r²SCAN gives Hf2Os3Ge [R-3m] a V/N of 16.4 Å^3/atom.
GGA-PBEsol predicts that Ca2PbTiO6 [Pmn2_1] has a V/N of 12.3 Å^3/atom.
r²SCAN predicts that perovskite-type YRh3B [Pm-3m] has a V/N of 14.6 Å^3/atom. As measured, it has a volume of 14.44 Å³/atom (diffraction).
r²SCAN gives MnFeCoRh [F-43m] a V/N of 12.8 Å^3/atom.
r²SCAN gives Gd3MgO [Pm-3m] a V/N of 23.4 Å^3/atom.
r²SCAN+rVV10 gives V4CN [P-3m1] a V/N of 10.5 Å^3/atom.
r²SCAN predicts that CsK2YNb2O8 [P-3] has a V/N of 18.4 Å^3/atom.
r²SCAN predicts that A-type Y2O3 [P-3m1] has a V/N of 13.5 Å^3/atom. In experiments on Y2O3 (Ia-3), the volume is 15.07 Å³/atom (298 K, diffraction).
r²SCAN gives trigonal V6C5 a V/N of 9.7 Å^3/atom. Experiment gives it a volume of 9.79 Å³/atom (diffraction).
r²SCAN gives CuBC4N4 [P-43m] a V/N of 15.6 Å^3/atom.
r²SCAN+rVV10 gives Te2SeO7 [Pmn2_1] a V/N of 15.1 Å^3/atom.
r²SCAN predicts that NH4Li3CaLu3BeF17 [R3] has a V/N of 10.7 Å^3/atom.
r²SCAN gives Zr6Sn2O [Fm-3m] a V/N of 20.1 Å^3/atom.
r²SCAN+rVV10 predicts that Nb3N2 [Immm] has a V/N of 12.3 Å^3/atom.
r²SCAN predicts that HfTiFe2Sb2 [P-4m2] has a V/N of 18.6 Å^3/atom.
r²SCAN predicts that Ni9Ge2Si [P-3m1] has a V/N of 10.8 Å^3/atom.
r²SCAN predicts that ZrGe3 [Cmcm] has a V/N of 18.4 Å^3/atom.
r²SCAN gives KBeAs [P63/mmc] a V/N of 22.6 Å^3/atom.
r²SCAN gives CdZnOS [Pca2_1] a V/N of 16.8 Å^3/atom.
r²SCAN predicts that Ti2Ge [P-62m] has a V/N of 16.2 Å^3/atom.
r²SCAN+rVV10 predicts that wurtzite-derived MgGeN2 has a V/N of 11.7 Å^3/atom.
r²SCAN predicts that β-MoB has a V/N of 10.3 Å^3/atom. In the lab, MoB (I41/amd) shows a volume of 10.23 Å³/atom (diffraction).
r²SCAN+rVV10 predicts that NaCl-type HfC has a V/N of 12.4 Å^3/atom.
r²SCAN predicts that Pd5InTe2 [I4/mmm] has a V/N of 20.9 Å^3/atom.
r²SCAN gives TiO2(H) a V/N of 12.8 Å^3/atom. In the lab, TiO2 (P42/mnm) shows a volume of 10.41 Å³/atom (diffraction).
r²SCAN predicts that SrNiO3 [Pnma] has a V/N of 12.0 Å^3/atom.
r²SCAN gives NbP [I4_1md] a V/N of 16.0 Å^3/atom.
r²SCAN+rVV10 gives Hf3N2 [Immm] a V/N of 13.8 Å^3/atom.
r²SCAN gives Ni3CuBe2Zn [I4mm] a V/N of 9.9 Å^3/atom.
r²SCAN predicts that BeZnGe2As4 [I-4] has a V/N of 21.1 Å^3/atom.
r²SCAN gives ScTi3V4W4B8C4 [Pmm2] a V/N of 10.1 Å^3/atom.
r²SCAN gives Hf9CdSn2 [P4/mmm] a V/N of 21.4 Å^3/atom.